crystal, space group, system, functional, remark, result, expt.
YNiCuZn, R3m, -, WC, -, density of states within about 0.4 eV of the Fermi level 0.578 states/eV per atom, -
HfVNi2Ge2, Pmm2, 1 + 1 superlattice, PBEsol, -, density of states within about 0.4 eV of the Fermi level 0.742 states/eV per atom; spin polarisation near the Fermi level 6.79 %; largest spin moment on one atom 0.221 μB, -
W6SnPb, Pm-3, 1 + 1 superlattice, HSE06, -, volume 17 Å³/atom, -
Sb1 Se1 U1, P4/nmm, -, BEEF-vdW, -, density of states within about 0.4 eV of the Fermi level 1.495 states/eV per atom; spin polarisation near the Fermi level 84.74 %; largest spin moment on one atom 2.564 μB, "ordered moment 1.5 μB (ZrSiS type, for U)"
Hf1 S4 W1, Cmm2, -, r²SCAN+rVV10, doubtful: it includes the strain energy of another functional's geometry, formation energy -1.2 eV/atom, -
CdTiAlGa, Pmmm, 1 + 1 superlattice, rev-vdW-DF2, -, formation energy -0.2 eV/atom, -
Au1 Pd1 Ti1, Cmmm, 1 + 1 superlattice, SevenNet-0 (machine-learned potential), -, formation energy -0.6 eV/atom, -
Fe1 Ir1 La2 Pd2 Sb4, P21/m, 2 + 2 superlattice, optB88-vdW, doubtful: it includes the strain energy of another functional's geometry, formation energy -0.6 eV/atom, -
Ag2 Br1 Cl1 Cs1 I1, Pmmn, 2 + 2 superlattice, HSE06, -, theoretical band gap 3.3 eV, -
KTiO3, C2/m, -, PBEsol, -, theoretical band gap 1.8 eV, -
Pb2HfZrO6, Amm2, 2 + 2 superlattice, r2SCAN, -, density 8.975 g/cm³; mean distance to the nearest neighbour 2.099 Å; lattice constant a 16.50 Å; lattice constant b 5.861 Å; lattice constant c 5.971 Å; mean distance from Hf to its 6 nearest neighbours 2.088 Å, -
CaF2-type platinum dialuminide, -, -, SCAN+rVV10, -, formation energy -1.2 eV/atom, formation enthalpy -252 kJ/mol (quoted from the de Boer and Pretorius compilations)